At the PBE+D3(BJ) level, a two-dimensional structure of WSSe (R3m, #160) (3 layers) (remark: doubtful) shows an ionization energy of 5.6 eV.
At the PBEsol level, ZrTiPd2Si4 (Pm) shows a density of states within about 0.4 eV of the Fermi level of 0.451 states/eV per atom.
At the r²SCAN level, a two-dimensional structure of bismuth telluride (R3̄m, #166) (1 layer) shows an electron affinity of 4.2 eV. Experiment gives Bi2Te3 (R-3m) an electron affinity of 5.2 eV.
At the PBEsol level, Fe substituting for Ni in NiO (R-3m) (1 in 14) (remark: doubtful: the moment doesn't fit the electron count, so bands are partly filled on this k-mesh) shows a net spin moment of the cell of 2.29 μB and a largest spin moment on one atom of 3.433 μB.
At the r²SCAN+D3(BJ) level, rhombohedral Bi2Se3 (R-3m) shows a hole mass (harmonic mean over directions) of 0.145 m_e. In the lab, it shows a hole mass of 0.12 m_e.
According to EAM (force field), Al₂Cu (C2/m, #12) has a volume of 14 Å³ per atom. As measured, Al2Cu (I4/mcm) has a volume of 14.96 Å³/atom (diffraction).
According to LDA, Al₄N₃P (Amm2, #38) has a density of states within about 0.4 eV of the Fermi level of 0.066 states/eV per atom.
According to PBE, the (112̄0) GaAl₂Sb₃ surface (P3m1, #156) (4.3 Å film) has an ionization energy of 4.8 eV.
At the PBEsol level, Pt2GeSi (Pmn21) shows a density of states within about 0.2 eV of the Fermi level of 0.228 states/eV per atom.
According to LAK, Sn₂GeC₃N₈ (Pm, #6) (remark: doubtful) has a hole mass (harmonic mean over directions) of 1.738 m_e.
At the PBE level, the (010) surface of MgZnO2 (Cmmm) (11.8 Å film) shows a work function of 5.1 eV.
At the PBEsol level, Ta₂NbC₃ (Immm, #71) shows a formation energy of -0.7 eV per atom.